Q: What does EAM (force field) give for rhombohedral NiAgCu<sub>3</sub> (R3m)?
A: The C44 is 26.42 GPa, the Poisson's ratio (Voigt–Reuss–Hill average) is 0.389, the longitudinal acoustic velocity (polycrystalline average) is 4.141 km/s, the transverse sound velocity v<sub>t</sub> of the polycrystalline aggregate is 1.767 km/s and the elastic Debye temperature θ<sub>D</sub> is 252.5 K.

Q: What does HSE06 give for cubic RhIn<sub>2</sub> (Fm-3m)?
A: The C44 is 31.56 GPa, the Poisson's ratio (Voigt–Reuss–Hill average) is 0.362, the longitudinal acoustic velocity (polycrystalline average) is 4.111 km/s, the transverse sound velocity v<sub>t</sub> of the polycrystalline aggregate is 1.909 km/s and the elastic Debye temperature θ<sub>D</sub> is 232.0 K.

Q: What does r2SCAN give for cubic HfRhCuSn (F-43m)?
A: The C44 is 72.50 GPa and the Poisson's ratio (Voigt–Reuss–Hill average) is 0.418.

Q: What does HSE06 give for cubic ScZrZn<sub>2</sub> (Fm-3m)?
A: The C44 is 84.65 GPa, the Poisson's ratio (Voigt–Reuss–Hill average) is 0.261, the longitudinal acoustic velocity (polycrystalline average) is 5.268 km/s, the transverse sound velocity v<sub>t</sub> of the polycrystalline aggregate is 2.998 km/s and the elastic Debye temperature θ<sub>D</sub> is 374.3 K.

Task: estimate the PBEsol result for trigonal Cd<sub>3</sub>ZnS<sub>3</sub>Te (P3m1).
Answer: C44 13.07 GPa, Poisson's ratio (Voigt–Reuss–Hill average) 0.368, longitudinal acoustic velocity (polycrystalline average) 3.886 km/s, transverse sound velocity v<sub>t</sub> of the polycrystalline aggregate 1.778 km/s and elastic Debye temperature θ<sub>D</sub> 202.9 K

Task: estimate the PET-MAD-S 1.6 (machine-learned potential) result for trigonal YScCS (P-3m1).
Answer: C44 78.05 GPa, Poisson's ratio (Voigt–Reuss–Hill average) 0.194, longitudinal acoustic velocity (polycrystalline average) 7.071 km/s, transverse sound velocity v<sub>t</sub> of the polycrystalline aggregate 4.357 km/s and elastic Debye temperature θ<sub>D</sub> 553.0 K

Task: estimate the PBEsol result for tetragonal EuMg<sub>6</sub>In<sub>2</sub> (P4/mmm).
Answer: C44 26.40 GPa, maximum spin magnetic moment on a single atom 6.869 μB, Poisson's ratio (Voigt–Reuss–Hill average) 0.294, longitudinal acoustic velocity (polycrystalline average) 4.015 km/s, transverse sound velocity v<sub>t</sub> of the polycrystalline aggregate 2.168 km/s and elastic Debye temperature θ<sub>D</sub> 247.5 K

Task: estimate the PET-OMAD-S (machine-learned potential) result for hexagonal BaCuAs (P6<sub>3</sub>/mmc).
Answer: C44 31.07 GPa, Poisson's ratio (Voigt–Reuss–Hill average) 0.242, longitudinal acoustic velocity (polycrystalline average) 3.979 km/s, transverse sound velocity v<sub>t</sub> of the polycrystalline aggregate 2.323 km/s and elastic Debye temperature θ<sub>D</sub> 264.5 K

Task: estimate the rVV10 result for trigonal HfRuBr<sub>6</sub> (P-31m).
Answer: C44 6.57 GPa, highest phonon frequency at q = 0 for the cell used in the calculation 234.3 cm-1 and Poisson's ratio (Voigt–Reuss–Hill average) 0.272

Task: estimate the PET-OMAD-S+D3(BJ) (machine-learned potential) result for rhombohedral LiBeP (R-3m).
Answer: C44 52.58 GPa, Poisson's ratio (Voigt–Reuss–Hill average) 0.182, longitudinal acoustic velocity (polycrystalline average) 8.674 km/s, transverse sound velocity v<sub>t</sub> of the polycrystalline aggregate 5.406 km/s and elastic Debye temperature θ<sub>D</sub> 763.7 K

Q: What does PBEsol give for rhombohedral CaCP<sub>2</sub> (R-3m)?
A: The C44 is -1.88 GPa.

Task: estimate the PET-OMAD-S (machine-learned potential) result for tetragonal LaAgIn<sub>5</sub> (P4/mmm).
Answer: C44 17.64 GPa, Poisson's ratio (Voigt–Reuss–Hill average) 0.351, longitudinal acoustic velocity (polycrystalline average) 3.196 km/s, transverse sound velocity v<sub>t</sub> of the polycrystalline aggregate 1.532 km/s and elastic Debye temperature θ<sub>D</sub> 175.7 K

Q: What does PBEsol give for tetragonal Hg<sub>2</sub>OTe (I-42d)?
A: The C44 is 16.35 GPa, the Poisson's ratio (Voigt–Reuss–Hill average) is 0.443, the longitudinal acoustic velocity (polycrystalline average) is 2.798 km/s, the transverse sound velocity v<sub>t</sub> of the polycrystalline aggregate is 0.892 km/s and the elastic Debye temperature θ<sub>D</sub> is 104.3 K.

Q: What does PET-OMat-S (machine-learned potential) give for tetragonal HfTaInAl (P4mm)?
A: The C44 is 69.86 GPa, the Poisson's ratio (Voigt–Reuss–Hill average) is 0.326, the longitudinal acoustic velocity (polycrystalline average) is 4.091 km/s, the transverse sound velocity v<sub>t</sub> of the polycrystalline aggregate is 2.079 km/s and the elastic Debye temperature θ<sub>D</sub> is 259.2 K.

Q: What does PET-OMAD-S (machine-learned potential) give for hexagonal CoBi (P6<sub>3</sub>/mmc)?
A: The C44 is 81.18 GPa, the Poisson's ratio (Voigt–Reuss–Hill average) is 0.289, the longitudinal acoustic velocity (polycrystalline average) is 3.914 km/s, the transverse sound velocity v<sub>t</sub> of the polycrystalline aggregate is 2.131 km/s and the elastic Debye temperature θ<sub>D</sub> is 270.1 K.

Q: What does PET-OMAD-S (machine-learned potential) give for hexagonal Mg<sub>3</sub>Ir<sub>2</sub>RhSi<sub>3</sub> (P-62m)?
A: The C44 is 78.78 GPa, the Poisson's ratio (Voigt–Reuss–Hill average) is 0.306, the longitudinal acoustic velocity (polycrystalline average) is 5.471 km/s, the transverse sound velocity v<sub>t</sub> of the polycrystalline aggregate is 2.891 km/s and the elastic Debye temperature θ<sub>D</sub> is 395.1 K.

Q: What does PET-OMAD-S (machine-learned potential) give for tetragonal silver gallium telluride (I-42d)?
A: The C44 is 23.30 GPa, the highest phonon frequency at q = 0 for the cell used in the calculation is 198.8 cm-1, the Poisson's ratio (Voigt–Reuss–Hill average) is 0.332, the longitudinal acoustic velocity (polycrystalline average) is 3.397 km/s, the transverse sound velocity v<sub>t</sub> of the polycrystalline aggregate is 1.702 km/s and the elastic Debye temperature θ<sub>D</sub> is 182.9 K.
In experiments on it, the longitudinal speed of sound is 2.99 km/s and the Debye temperature is 212 K (chalcopyrite).

Task: estimate the MACE-MPA-0+D3(BJ) (machine-learned potential) result for AlHfTaO6 (P42nm).
Answer: C44 115.6 GPa, Poisson's ratio (Voigt–Reuss–Hill average) 0.280, longitudinal acoustic velocity (polycrystalline average) 6.647 km/s, transverse sound velocity v<sub>t</sub> of the polycrystalline aggregate 3.675 km/s and elastic Debye temperature θ<sub>D</sub> 546.4 K

Task: estimate the PET-OMat-S (machine-learned potential) result for hexagonal WTaTiC<sub>3</sub> (P-6).
Answer: C44 97.85 GPa, Poisson's ratio (Voigt–Reuss–Hill average) 0.285, longitudinal acoustic velocity (polycrystalline average) 6.379 km/s, transverse sound velocity v<sub>t</sub> of the polycrystalline aggregate 3.497 km/s and elastic Debye temperature θ<sub>D</sub> 523.0 K

Task: estimate the PET-OMat-S (machine-learned potential) result for hexagonal Sc<sub>2</sub>InN (P6<sub>3</sub>/mmc).
Answer: C44 51.92 GPa, Poisson's ratio (Voigt–Reuss–Hill average) 0.213, longitudinal acoustic velocity (polycrystalline average) 5.640 km/s, transverse sound velocity v<sub>t</sub> of the polycrystalline aggregate 3.405 km/s and elastic Debye temperature θ<sub>D</sub> 432.4 K

Q: What does HSE06 give for hexagonal Ca<sub>2</sub>Cu<sub>2</sub>AsSb (P-6m2)?
A: The C44 is 32.92 GPa, the Poisson's ratio (Voigt–Reuss–Hill average) is 0.220, the longitudinal acoustic velocity (polycrystalline average) is 4.727 km/s, the transverse sound velocity v<sub>t</sub> of the polycrystalline aggregate is 2.831 km/s and the elastic Debye temperature θ<sub>D</sub> is 333.1 K.

Task: estimate the PET-OMat-S+D3(BJ) (machine-learned potential) result for Cd3Hg2S4Te (R3m).
Answer: C44 11.56 GPa, Poisson's ratio (Voigt–Reuss–Hill average) 0.383, longitudinal acoustic velocity (polycrystalline average) 3.390 km/s, transverse sound velocity v<sub>t</sub> of the polycrystalline aggregate 1.474 km/s and elastic Debye temperature θ<sub>D</sub> 164.9 K

Task: estimate the PET-OMat-S (machine-learned potential) result for rhombohedral PtAl<sub>4</sub>Si (R-3m).
Answer: C44 40.44 GPa, Poisson's ratio (Voigt–Reuss–Hill average) 0.320, longitudinal acoustic velocity (polycrystalline average) 5.335 km/s, transverse sound velocity v<sub>t</sub> of the polycrystalline aggregate 2.747 km/s and elastic Debye temperature θ<sub>D</sub> 350.8 K

Task: estimate the PET-MAD-S 1.6 (machine-learned potential) result for trigonal MgAu<sub>2</sub>ZnGa (P3m1).
Answer: C44 7.78 GPa, Poisson's ratio (Voigt–Reuss–Hill average) 0.388, longitudinal acoustic velocity (polycrystalline average) 3.314 km/s, transverse sound velocity v<sub>t</sub> of the polycrystalline aggregate 1.419 km/s and elastic Debye temperature θ<sub>D</sub> 181.3 K

Task: estimate the LDA result for HfRhBi (F-43m).
Answer: C44 56.51 GPa, Poisson's ratio (Voigt–Reuss–Hill average) 0.331, longitudinal acoustic velocity (polycrystalline average) 4.165 km/s, transverse sound velocity v<sub>t</sub> of the polycrystalline aggregate 2.095 km/s and elastic Debye temperature θ<sub>D</sub> 254.9 K

Task: estimate the SevenNet-0 (machine-learned potential) result for rhombohedral CuInSiGeO<sub>6</sub> (R3).
Answer: C44 73.25 GPa, highest phonon frequency at q = 0 for the cell used in the calculation 738.2 cm-1, formation energy referenced to the R3 phases of CuInGe<sub>2</sub>O<sub>6</sub> and CuInSi<sub>2</sub>O<sub>6</sub> 7.214 meV atom⁻¹, Poisson's ratio (Voigt–Reuss–Hill average) 0.269, longitudinal acoustic velocity (polycrystalline average) 6.385 km/s and transverse sound velocity v<sub>t</sub> of the polycrystalline aggregate 3.588 km/s

Q: What does SevenNet-l3i5 (machine-learned potential) give for Sc2O2Se (P-3m1)?
A: The C44 is 54.41 GPa, the Poisson's ratio (Voigt–Reuss–Hill average) is 0.300, the longitudinal acoustic velocity (polycrystalline average) is 6.162 km/s, the transverse sound velocity v<sub>t</sub> of the polycrystalline aggregate is 3.296 km/s and the elastic Debye temperature θ<sub>D</sub> is 446.4 K.

Q: What does MACE-MPA-0+D3(BJ) (machine-learned potential) give for tetragonal Be<sub>2</sub>Mg<sub>2</sub>SeTe<sub>3</sub> (P-4m2)?
A: The C44 is 1.48 GPa, the Poisson's ratio (Voigt–Reuss–Hill average) is 0.432, the longitudinal acoustic velocity (polycrystalline average) is 3.842 km/s, the transverse sound velocity v<sub>t</sub> of the polycrystalline aggregate is 1.332 km/s and the elastic Debye temperature θ<sub>D</sub> is 153.3 K.

Q: What does MACE-MPA-0 (machine-learned potential) give for tetragonal Zr<sub>4</sub>Cu (I4/mmm)?
A: The C44 is 51.65 GPa, the Poisson's ratio (Voigt–Reuss–Hill average) is 0.347, the longitudinal acoustic velocity (polycrystalline average) is 4.553 km/s, the transverse sound velocity v<sub>t</sub> of the polycrystalline aggregate is 2.204 km/s and the elastic Debye temperature θ<sub>D</sub> is 267.4 K.

Q: What does PET-OMAD-S (machine-learned potential) give for rhombohedral Ta<sub>2</sub>InC (R3m)?
A: The C44 is 95.19 GPa, the Poisson's ratio (Voigt–Reuss–Hill average) is 0.277, the longitudinal acoustic velocity (polycrystalline average) is 4.701 km/s, the transverse sound velocity v<sub>t</sub> of the polycrystalline aggregate is 2.611 km/s and the elastic Debye temperature θ<sub>D</sub> is 349.2 K.

Task: estimate the PET-OMat-S (machine-learned potential) result for tetragonal Sc<sub>2</sub>NiAg (P4/mmm).
Answer: C44 42.33 GPa, Poisson's ratio (Voigt–Reuss–Hill average) 0.325, longitudinal acoustic velocity (polycrystalline average) 4.786 km/s, transverse sound velocity v<sub>t</sub> of the polycrystalline aggregate 2.439 km/s and elastic Debye temperature θ<sub>D</sub> 310.1 K

Q: What does MACE-MPA-0 (machine-learned potential) give for tetragonal RhCuAl<sub>2</sub> (P4/mmm)?
A: The C44 is 100.6 GPa, the Poisson's ratio (Voigt–Reuss–Hill average) is 0.339, the longitudinal acoustic velocity (polycrystalline average) is 6.081 km/s, the transverse sound velocity v<sub>t</sub> of the polycrystalline aggregate is 3.002 km/s and the elastic Debye temperature θ<sub>D</sub> is 423.0 K.